| compound | symmetry | case | theory | remark | result | observed |
|---|---|---|---|---|---|---|
| ordered Si$_{0.5}$Ge$_{0.5}$ | P1 | at p = 2.5 GPa | Tersoff (force field) | doubtful: it relaxed to a cell whose proportions differ from the given one's by over 8%; without LO-TO splitting | highest Γ-point phonon frequency 598 cm^-1 | Si0.5Ge0.5 (diamond-type random alloy, Fd-3m): highest zone-centre phonon 490 cm⁻¹ (film, 300 K, Raman scattering) |
| cubic Na$_{3}$PSe$_{4}$ | I$\bar{4}$3m | - | HSE06+D3(BJ) | - | computed lowest direct band-gap energy E$_{dir}$ 1.986 eV | - |
| ordered Si$_{2.5}$Ge$_{0.5}$N$_{4}$ | Pm | ε$_{biax}$ = -3% in the (001) plane | GFN1-xTB (tight binding) | - | reciprocal of the direction-averaged inverse hole effective mass 2.089 m0; E$_{strain}$ 21.59 meV atom⁻¹; average in-plane normal stress (+ tensile, − compressive) -10.19 GPa | - |
| Si$_{4}$CGe$_{3}$ | Pm | +2.4% axial strain in the [001] direction | GFN1-xTB (tight binding) | - | mean atomic volume 20 Å³ per atom | - |
| Cs2CuCl4 | I4/mmm | - | DFT-LDA | - | magnetic moment per atom 0.0 μB/atom | saturation moment per atom 0.1457 μB (along c, 2 K, magnetometry) |
| ordered In0.5Ga0.5Se0.25S0.25Te0.5 | - | atomically thin sheet | HSE06+D3(BJ) | doubtful | E$_{vac}$ − E$_{CBM}$ 3.6 eV | - |
| K$_{6}$ZnSe$_{4}$ | P6$_{3}$mc | (0001) biaxial strain, ε$_{∥}$ = +1.5%, ε$_{⊥}$ = 0 | revPBE | - | computed lowest direct band-gap energy E$_{dir}$ 1.932 eV | - |
| Mg$_{7}$V | Fm$\bar{3}$m | - | DFT (r2SCAN) | not the ground state | computed E$_{g}$ 0.0 eV | - |
| ordered Mg$_{0.75}$Zn$_{0.25}$S | Pm$\bar{3}$m | (001) biaxial strain, ε$_{∥}$ = -2.25%, ε$_{⊥}$ = 0 | PET-OMAD-S+D3(BJ) (machine-learned potential) | - | E$_{strain}$ 11.93 meV atom⁻¹; average in-plane normal stress (+ tensile, − compressive) -5.307 GPa | - |
| KPbCO$_{3}$F | P$\bar{6}$m2 | - | B3LYP | - | computed E$_{g}$ 4.8 eV | - |
| Au4NF | P-43m | - | PET-MAD-S 1.6 (machine-learned potential) | without LO-TO splitting | highest Γ-point phonon frequency 666 cm^-1 | - |
| ZnSiBi$_{2}$ | P3m1 | - | DFT-LDA | doubtful: it includes the strain energy of another functional's geometry | formation enthalpy 0.3 eV/atom | - |
| Li$_{2}$FeNiO$_{4}$ | I$\bar{4}$m2 | ε$_{biax}$ = +0.8% in the (110) plane | DFT (PBEsol) | - | mean atomic volume 8 Å³ per atom | - |
| Ag3In4Bi | Pm | - | PET-OMat-S (machine-learned potential) | without LO-TO splitting | highest Γ-point phonon frequency 139 cm^-1 | - |
| τ-MnAl | P4/mmm | - | DFT (PBE) | - | magnetic moment per atom 1.2 μB/atom | - |
| ε-InSe | P-6m2 | - | PET-OMAD-S+D3(BJ) (machine-learned potential) | - | lowest optical phonon frequency at Γ (imaginary shown as negative) 23.71 cm^-1 | - |
| TaW | Imma | - | DFT (PBEsol) | - | DOS within ~0.2 eV of E$_{F}$ 0.690 states/eV per atom; average electron speed at the Fermi level 5.707 10⁵ m/s | - |
| ordered Mg$_{0.375}$Zn$_{0.625}$O | Pm | - | SevenNet-0 (machine-learned potential) | - | mean atomic volume 12 Å³ per atom | - |
| Sr$_{2}$TiFeO$_{6}$ | Fm$\bar{3}$m | +3% [110] uniaxial strain, lateral dimensions fixed | DFT (r2SCAN) | doubtful | DOS within ~0.2 eV of E$_{F}$ 0.143 states/eV per atom; spin polarization near the Fermi level 99.95 %; maximum site-projected spin moment 3.433 μ_B; E$_{strain}$ -21.65 meV atom⁻¹ | - |
| Co$_{2}$PtNi | Cmmm | - | PW91 | - | magnetic moment per atom 1.1 μB/atom | - |
| Cr2PBr2I | Pmm2 | no spin | r²SCAN+rVV10 | - | mean atomic volume 22 Å³ per atom | - |
| 4H-Cu | P63/mmc | - | DFT (PBE) | - | lowest optical phonon frequency at Γ (imaginary shown as negative) 74.01 cm^-1 | - |
| TiV$_{2}$NbSi$_{8}$ | Pmm2 | ε$_{biax}$ = +2% in the (001) plane | DFT (r2SCAN) | doubtful | E$_{strain}$ 10.96 meV atom⁻¹ | - |
| LaAgSTe | P2$_{1}$/c | - | DFT-LDA | - | computed lowest direct band-gap energy E$_{dir}$ 0.507 eV | - |
| Li$_{2}$SbNbO$_{6}$ | P4/m | - | DFT (PBEsol) | - | elastic tensor component C$_{33}$ 447.3 GPa; elastic tensor component C$_{44}$ 71.15 GPa; Poisson's ratio from the Hill-averaged bulk and shear moduli 0.236; longitudinal wave velocity of the polycrystalline aggregate 7.712 km s⁻¹; shear sound speed (polycrystalline) 4.533 km s⁻¹; Debye temperature Θ$_{D}$ from the average sound velocity 668.3 K | - |
| ReO3-type WO$_{3}$ | - | ε$_{biax}$ = -0.75% in the (001) plane | DFT (PBE) | - | mean atomic volume 14 Å³ per atom | unstrained WO3 (P21/c): volume 13.22 Å³/atom (diffraction) |
| GeSi7 | C2/m | - | DFT-LDA | - | computed lowest direct band-gap energy E$_{dir}$ 0.520 eV | - |
| Nb$_{2}$O$_{5}$ | Pbam | - | DFT (r2SCAN) | - | formation enthalpy -2.8 eV/atom | Nb2O5 (phase not stated): formation enthalpy -1900.8 kJ/mol (298 K) |
| SiWO$_{5}$ | I4mm | - | LDA+U | doubtful | reciprocal of the direction-averaged inverse hole effective mass 1.345 m0 | - |
| Ba2TiSnO6 | Amm2 | +2.4% uniaxial strain along [001], other dimensions held | DFT (PBEsol) | - | average nearest-neighbor distance 2.130 angstrom; shortest bond length from O to its first coordination sphere 1.838 angstrom; longest O bond length in the first coordination shell 2.088 angstrom | - |
| SrFCl | P4/nmm | - | DFT-LDA | - | bulk elastic modulus 64 GPa | bulk modulus 53.7 GPa |
| Bi$_{4}$SbO$_{4}$Br | C2/m | - | PBE+D3(BJ) | - | formation enthalpy -0.8 eV/atom | - |